Calculated properties

MgBi2O4 (C2/m), at 4.5 GPa | GGA-PBEsol | V/N 13 A^3/atom
Mn2La2O5 (Pbam) | GGA-PBEsol | magnetic moment 0.8 μB per atom
SnW5 (Cmmm) | SOGGA | formation enthalpy 0.3 eV/atom
Pb7La3 (Cmmm) | r²SCAN | K0 50 GPa
lanthanum chromate(V) (C2/c) | GGA-PBEsol (remark: doubtful: it relaxed to a cell whose proportions differ from the given one's by over 8%) | V/N 13 A^3/atom
Ru3Ba2O8 (C2/m), (001) biaxial strain, ε = -2.4% | GGA-PBEsol | average DOS within approximately ±0.4 eV of the Fermi level 0.633 states/eV per atom | energy relative to the unstrained structure 5.532 meV/atom | average in-plane stress (tensile positive) -2.251 GPa
MnCuRbTe2 (I-4m2), +2.4% strain along the [001] axis, no transverse cell relaxation | GGA-PBEsol | magnetic moment 1.0 μB per atom
RuAgF6 (R-3), +2.4% uniaxial strain along [0001], other dimensions held | r²SCAN (remark: doubtful) | me* 2.07 m_e
NaB6C (Amm2), (001) biaxial strain, ε = +1% | r²SCAN | V/N 8 A^3/atom
MnCrW2 (Fm-3m) | AM05 | V/N 13 A^3/atom
Mg3SeTe2 (I-4m2) | GGA-PBEsol | formation enthalpy -0.9 eV/atom
hcp Ru (P63/mmc) | SCAN | V/N 13 A^3/atom [measured: volume = 13.55 Å³/atom (diffraction)]
C2N2O6S2 (C2/c) | LDA | theoretical band gap 3.7 eV
beta-krypton difluoride (P42/mnm), under 2 GPa | MGGAC | theoretical lowest direct band-gap energy E_dir 4.146 eV
CoCaGe (P4/nmm) | WC | average DOS within approximately ±0.2 eV of the Fermi level 0.801 states/eV per atom
W5Co (Cmmm) | SevenNet-l3i5 (machine-learned potential) | formation enthalpy 0.1 eV/atom